Computed values

Calculations on ordered Ba0.5Sr1.5LaO3 [C2] with SevenNet-l3i5 (machine-learned potential) yield a ΔH_f of -2.65 eV atom⁻¹.
With PET-OMAD-S (machine-learned potential), we obtain for Ag7Cd [Fmmm] a ΔH_f of -0.03 eV atom⁻¹.
Calculations on Sc3CAs [Cmcm] with BEEF-vdW yield a ΔH_f of -0.88 eV atom⁻¹.
With PET-OMat-S (machine-learned potential), we obtain for Ag2HgGeSeTe3 [Ama2] a ΔH_f of -0.13 eV atom⁻¹.
Calculations on ordered YZrSe1.5S1.5 [Pm] with rev-vdW-DF2 (remark: doubtful: it includes the strain energy of another functional's geometry) yield a ΔH_f of -1.77 eV atom⁻¹.
Calculations on Hf2Ta3Al6 [Cmmm] with PET-OMAD-S (machine-learned potential) yield a ΔH_f of -0.23 eV atom⁻¹.
With DFT-r2SCAN, we obtain for Ir2Co8NiPt [C2] (remark: doubtful: it includes the strain energy of another functional's geometry) a ΔH_f of 0.01 eV atom⁻¹.
Calculations on ordered Hf0.25Zr0.75Sb0.5As0.5 [P3m1] with SevenNet-0 (machine-learned potential) yield a ΔH_f of -0.91 eV atom⁻¹.
With DFT (LDA), we obtain for TaCo [R-3m] (remark: doubtful: it includes the strain energy of another functional's geometry) a ΔH_f of 0.23 eV atom⁻¹.
With SevenNet-l3i5 (machine-learned potential), we obtain for ZrGeO4 [R-3m] a ΔH_f of -2.10 eV atom⁻¹.
With SevenNet-l3i5 (machine-learned potential), we obtain for Ga2Al5Sb7 [R3m] a ΔH_f of -0.16 eV atom⁻¹.
With vdW-DF-C09, we obtain for SbAlBr6 [C2/m] a ΔH_f of -1.14 eV atom⁻¹.
With DFT-r2SCAN, we obtain for Ti3VAu2 [Cm] a ΔH_f of -0.24 eV atom⁻¹.
Calculations on Cs2SCl4Br2 [I4/mmm] with SCAN (remark: doubtful: it includes the strain energy of another functional's geometry) yield a ΔH_f of -1.19 eV atom⁻¹.
With PET-OMAD-S (machine-learned potential), we obtain for ordered Zn0.5Cd0.25Hg0.25Se [I-42m] a ΔH_f of -0.51 eV atom⁻¹.
Calculations on Ac2SeTeH2 [P-3m1] with DFT-HSE06 yield a ΔH_f of -1.58 eV atom⁻¹.
With DFT-r2SCAN, we obtain for Cd2Fe3Ge [R-3m] (remark: doubtful: it includes the strain energy of another functional's geometry) a ΔH_f of 0.17 eV atom⁻¹.
With DFT-PBEsol, we obtain for molybdenum diphosphide [C2/m] a ΔH_f of -0.62 eV atom⁻¹.
Calculations on MgCu2Cl6 [C2/m] with DFT-r2SCAN (remark: doubtful: it includes the strain energy of another functional's geometry) yield a ΔH_f of -1.18 eV atom⁻¹.
With PET-MAD-S 1.6 (machine-learned potential), we obtain for TiNbRu3Al3 [Pmm2] a ΔH_f of -0.46 eV atom⁻¹.
Calculations on calcium hydride [P42/mnm] with DFT-HSE06 yield a ΔH_f of -0.50 eV atom⁻¹. Experimentally, CaH2 (Pnma) has a formation enthalpy of -186 kJ/mol, or -0.643 eV/atom (298 K, standard heat of formation).
Calculations on Ti2PdNiSi4 [Pm] with DFT-PBEsol yield a ΔH_f of -0.61 eV atom⁻¹.
With DFT (LDA), we obtain for ordered CuSn0.5Si0.5P2 [Aem2] (remark: doubtful: it includes the strain energy of another functional's geometry) a ΔH_f of 0.01 eV atom⁻¹.
Calculations on C2H4N2O2 [P21/c] with vdW-DF-cx (remark: doubtful: it includes the strain energy of another functional's geometry) yield a ΔH_f of -0.48 eV atom⁻¹. Measurements on C2H4N2O2 (P21/c) find a formation enthalpy of -331 kJ/mol (from enthalpy of combustion).